At the GAM level, Ca₈Co intermetallic [Fm-3m] (remark: doubtful) shows a DOS within ~0.2 eV of EF of 0.924 states/eV per atom.

At the r2SCAN level, V₂Ni intermetallic [I4/mcm] shows a DOS within ~0.2 eV of EF of 1.043 states/eV per atom.

At the LDA+U level, the strontium magnesium oxide Sr₃MgO [Pm-3m] shows a DOS within ~0.2 eV of EF of 0.808 states/eV per atom.

At the HSE06 level, the nickel zirconium nitride NiZr₄N₅ [I4/m] shows a DOS within ~0.2 eV of EF of 0.194 states/eV per atom, a near-EF spin polarization of -3.34 % and a maximum local spin moment of 1.673 Bohr magnetons.

At the rMS-RPBEl level, TiCoAl intermetallic [P-62m] shows a DOS within ~0.2 eV of EF of 0.465 states/eV per atom, a near-EF spin polarization of 16.57 % and a maximum local spin moment of 0.435 Bohr magnetons.

According to MS-PBEl, HfCdGa₂ intermetallic [P4/mmm] has a DOS within ~0.2 eV of EF of 0.323 states/eV per atom and a Fermi velocity averaged over the Fermi surface of 7.781 10⁵ m/s.

At the HSEsol level, 6R-TaSe₂ shows a DOS within ~0.2 eV of EF of 0.483 states/eV per atom.

According to PBEsol, the scandium phosphide ScP [P6₃/mmc] has a DOS within ~0.2 eV of EF of 0.176 states/eV per atom, a Fermi velocity averaged over the Fermi surface of 5.060 10⁵ m/s, a G_Hill of 65.52 GPa, a Hill Young's modulus EH of 161.9 GPa, an elastic modulus C11 of 162.6 GPa and an elastic modulus C12 of 63.78 GPa.

According to r2SCAN, CuAl2-type Mo₂B ((001)-plane biaxial strain: +0.5%) has a DOS within ~0.2 eV of EF of 0.662 states/eV per atom, a strain energy per atom of 1.014 meV per atom and an avg. in-plane stress (+ = tension) of 2.559 GPa.

According to SG4, TiAg intermetallic [P4/mmm] has a DOS within ~0.2 eV of EF of 1.224 states/eV per atom, a Fermi velocity averaged over the Fermi surface of 3.902 10⁵ m/s, a G_Hill of 39.95 GPa, a Hill Young's modulus EH of 108.4 GPa, an elastic modulus C11 of 154.3 GPa and an elastic modulus C12 of 112.1 GPa.

At the r2SCAN level, Ba₃Zn₂Sn₄ intermetallic [C2/m] shows a DOS within ~0.2 eV of EF of 0.255 states/eV per atom.

At the PBEsol level, CsLiHg4Bi2 [P3m1] (on the lattice of CsNa4LiBi2) shows a DOS within ~0.2 eV of EF of 0.462 states/eV per atom.

According to OFR2, Lu3PbC [Pm-3m] has a DOS within ~0.2 eV of EF of 0.426 states/eV per atom.

According to WC, the barium lead tantalum oxide BaPbTa₂O₆ [P4/mmm] (ε_biax = +2% in the (001) plane, all other strains zero) has a DOS within ~0.2 eV of EF of 0.363 states/eV per atom.

According to LDA, CaCuO2 [P21/m] (at 2 GPa) has a DOS within ~0.2 eV of EF of 0.252 states/eV per atom.

At the WC+SOC level, ordered LaCuAl₀.₅In₀.₅Ga₂ [Pmm2] shows a DOS within ~0.2 eV of EF of 0.290 states/eV per atom.

At the WC level, C54 TiGe2 [Fddd] (+1% biaxial strain in the (010) plane, other dimensions held) shows a DOS within ~0.2 eV of EF of 0.381 states/eV per atom.

According to r2SCAN+rVV10, LaCoSn₆ intermetallic [P4/mmm] has a DOS within ~0.2 eV of EF of 0.787 states/eV per atom.

According to PBEsol, MoCo3SiGe3 [P1] (at 5 GPa) has a DOS within ~0.2 eV of EF of 0.810 states/eV per atom.

According to PBEsol, CaScIn6 [P4/mmm] has a DOS within ~0.2 eV of EF of 0.533 states/eV per atom.

At the LDA level, the titanium telluride Ti₃Te₄ [C2/m] (P = 4.5 GPa) shows a DOS within ~0.2 eV of EF of 0.822 states/eV per atom.

According to PBEsol, the silver copper sulfide Ag₂CuS₂ [P2₁/c] has a DOS within ~0.2 eV of EF of 0.380 states/eV per atom.

At the r2SCAN level, the zirconium tungsten ruthenium silicide Zr₂WRu₃Si₃ [Amm2] ((001)-plane biaxial strain: +3%) shows a DOS within ~0.2 eV of EF of 0.589 states/eV per atom, a strain energy per atom of 27.84 meV per atom and an avg. in-plane stress (+ = tension) of 9.105 GPa.

At the r2SCAN+SOC level, YLuAu₆ intermetallic [Pmm2] (+1.5% [001] uniaxial strain, lateral dimensions fixed) shows a DOS within ~0.2 eV of EF of 0.327 states/eV per atom, a strain energy per atom of 2.623 meV per atom and a uniaxial stress (tension positive) of 2.815 GPa.

According to HSE06, Zr₂NbMn₂ intermetallic [Immm] has a DOS within ~0.2 eV of EF of 0.615 states/eV per atom, a G_Hill of 46.24 GPa, a Hill Young's modulus EH of 126.3 GPa, a Poisson's ratio (Hill) of 0.365, an aggregate compressional wave velocity VP of 5.382 km/s and a polycrystalline shear wave velocity of 2.480 km/s.

According to PBEsol, Ta₅AgIn₄ intermetallic [P4/mmm] has a DOS within ~0.2 eV of EF of 0.572 states/eV per atom.

At the HSE06 level, CrCo₂ intermetallic [Cmcm] shows a DOS within ~0.2 eV of EF of 0.602 states/eV per atom.

According to PBEsol, Ni₄Au₂Ag₃ intermetallic [C2/m] has a DOS within ~0.2 eV of EF of 1.171 states/eV per atom, a near-EF spin polarization of -43.78 % and a maximum local spin moment of 0.207 Bohr magnetons.

At the r2SCAN level, the vanadium titanium arsenide VTiAs₂ [Pmc2₁] (same cell size and shape as VCrAs₂) shows a DOS within ~0.2 eV of EF of 0.661 states/eV per atom, a G_Hill of 104.8 GPa, a Hill Young's modulus EH of 267.2 GPa, a Poisson's ratio (Hill) of 0.275, an aggregate compressional wave velocity VP of 6.890 km/s and a polycrystalline shear wave velocity of 3.840 km/s.

At the AM05 level, gamma′-Ni₃Al (ε_biax = +2% in the (001) plane, all other strains zero) shows a DOS within ~0.2 eV of EF of 0.960 states/eV per atom, a Fermi velocity averaged over the Fermi surface of 2.281 10⁵ m/s, a near-EF spin polarization of -41.26 % and a maximum local spin moment of 0.256 Bohr magnetons. Experimentally, unstrained Ni3Al (cubic Cu3Au type (L1_2), Pm-3m) has an ordered moment of 0.075 μB (for Ni, magnetisation).

At the vdW-DF-cx level, F2 Mo1 O1 Tl1 [P4/mmm] shows a DOS within ~0.2 eV of EF of 0.557 states/eV per atom.

At the rev-vdW-DF2 level, Hf1 Se2 Sn1 Te2 [P3m1] (P = 1.5 GPa) shows a DOS within ~0.2 eV of EF of 0.287 states/eV per atom.